[r²SCAN] rhombohedral Nb2GaC (niobium gallium carbide) [No. 160]: volume = 14 Å³/atom
[r²SCAN] Sc2SnAs [R-3m]: N(E) within ~0.2 eV of E_F = 0.345 states/eV per atom, average Fermi velocity = 5.357 10⁵ m/s, direction-averaged ω_p = 3.603 eV, orientationally averaged ρλ figure of merit = 22.38 10⁻¹⁶ Ω m², basal-plane resistivity scaling figure of merit (ρ_0λ) = 17.79 10⁻¹⁶ Ω m²
[SOGGA11] SrAgAsO4 [Cmcm]: mean electronic dielectric constant ε_∞ = 3.300, orientationally averaged refractive index in the long-wavelength limit = 1.817
[MACE-MPA-0 (machine-learned potential)] orthorhombic CoMnLa2Si6 [No. 38]: volume = 17 Å³/atom
[LAK] 3R-silver gallium oxide: volume = 13 Å³/atom; vs expt.: AgGaO2 (Pna21): volume = 13.59 Å³/atom (293 K, diffraction)
[LDA] Ga2SbBi [I-42d]: volume = 29 Å³/atom
[r²SCAN] monoclinic Sr2GeO4 (strontium orthogermanate) [No. 11]: shortest O nearest-neighbour distance = 1.755 Å, maximum first-shell bond length around oxygen = 1.764 Å
[PBEsol] tetragonal GaTiSc2C [No. 123] (remark: without LO-TO splitting): maximum zone-center phonon frequency (no LO-TO splitting) = 621 1/cm